DFT results

## AgScBi₂O₇ (#119), external pressure of 2.5 GPa
GGA-PBEsol results
atomic volume: 14.7 Å3/atom

## A15 V₃Al
PET-OMat-S (machine-learned potential) results
atomic volume: 13.9 Å3/atom

## Sc₃In₂N₅ (#139)
SevenNet-0 (machine-learned potential) results
atomic volume: 12.1 Å3/atom

## fcc Sb (#225)
PET-OMAD-S (machine-learned potential) results
atomic volume: 26.2 Å3/atom
lab value: volume 24.49 Å³/atom (diffraction)

## Li4In3GaSe8 (R3m)
PET-MAD-S 1.6+D3(BJ) (machine-learned potential) results
atomic volume: 24.8 Å3/atom

## cubic RbCdF₃
PET-OMat-S (machine-learned potential) results
atomic volume: 18.3 Å3/atom

## GaAl₃O₆ (#146), uniaxial strain ε = +1% along [112̄0]
GGA-PBEsol results
atomic volume: 8.9 Å3/atom

## AgCo (R-3m)
GGA-PBE results
atomic volume: 14.6 Å3/atom

## TaNb₂N₃ (#31), -0.8% (001) biaxial strain
GGA-PBE results
atomic volume: 10.8 Å3/atom

## MoPtNi (#44)
GGA-PBEsol results
atomic volume: 13.5 Å3/atom

## Pb4SnS5 (I4/mmm)
PET-OMAD-S (machine-learned potential) results
atomic volume: 25.3 Å3/atom

## VFe₂Sn (#225)
GGA-PBE results
remark: not the ground state; doubtful
atomic volume: 13.4 Å3/atom
lab value: volume 13.23 Å³/atom (diffraction)